Simulation summary

With HSE06@PBE, we obtain for Sr$_2$BiTaO$_6$ [I4/m] a computed direct band gap of 3.900 eV.
With DFT (PBE), we obtain for TiSiC$_2$ [P3m1] a computed direct band gap of 0.983 eV.
With RPBE, we obtain for GeSi$_5$C$_5$Sn [R3] (-2% (0001) biaxial strain) a computed direct band gap of 2.012 eV.
With HSE06@PBE, we obtain for 1T-SnS$_2$ (-1% (0001) biaxial strain) a computed direct band gap of 2.699 eV. In the lab, unstrained SnS2 (CdI2 type (C6), P-3m1) shows a smallest direct gap of 2.88 eV (direct transition, optical absorption).
With HSE06 hybrid DFT, we obtain for gamma-CuBr [F-43m] (+2% biaxial strain in the (001) plane) a computed direct band gap of 1.249 eV. As measured, unstrained CuBr (zincblende, F-43m) has a band gap of 3.1 eV (low-temperature data where available).
Calculations on a 2D slab of PbS with HSE06 hybrid DFT yield a computed direct band gap of 2.179 eV.
Calculations on SnSSe [P$\bar{3}$m1] (-2.4% biaxial (0001) strain at constant perpendicular cell length) with PBE0@PBE yield a computed direct band gap of 2.491 eV.
Calculations on GaAlAsSb [R3m] ([1$\bar{1}$00], [11$\bar{2}$0] shear strain component = +4.5%) with GW (G0W0 from PBE) (remark: doubtful: the step to a band edge, which was taken from another method's bands, may not hold here) yield a computed direct band gap of 0.934 eV.
Calculations on Sc$_3$Ga$_5$BAl$_3$N$_{12}$ [P31m] (-1% (10$\bar{1}$0) biaxial strain) with DFT (PBEsol) yield a computed direct band gap of 2.282 eV.
Calculations on In$_3$AlP$_2$As$_2$ [Cm] (+3% (100) biaxial strain) with HSE06@PBE yield a computed direct band gap of 0.931 eV.
Calculations on SiO$_2$ [C2] (pressure: 10 GPa) with HSE06@PBE yield a computed direct band gap of 7.790 eV. Measurements on SiO2 (P42/mnm) at ambient pressure find an optical gap of 8.75 eV (single crystal, 290 K, optical absorption threshold).
With HSE06@PBE, we obtain for rock-salt CsI (+1.5% (001) biaxial strain) a computed direct band gap of 4.855 eV. Measurements on unstrained CsI (Pm-3m) find a band gap of 6.2 eV.
Calculations on ordered Sn$_{0.5}$Si$_{0.5}$O$_2$ [P2] (uniaxially strained by +2% along [010], zero transverse strain) with DFT (PBEsol) yield a computed direct band gap of 2.155 eV.
With HSE06 hybrid DFT, we obtain for LaYO$_3$ [P3m1] (pressure: 7.5 GPa) a computed direct band gap of 5.908 eV.
With r2SCAN meta-GGA, we obtain for Ta$_3$NbN$_4$O$_4$ [Cm] (-3% biaxial (100) strain at constant perpendicular cell length) a computed direct band gap of 2.615 eV.
Calculations on zinc-blende ZnS [F$\bar{4}$3m] (pressure: 3 GPa) with HSE06@PBE yield a computed direct band gap of 3.341 eV. In experiments on ZnS (sphalerite, F-43m) at ambient pressure, the band gap is 3.6 eV.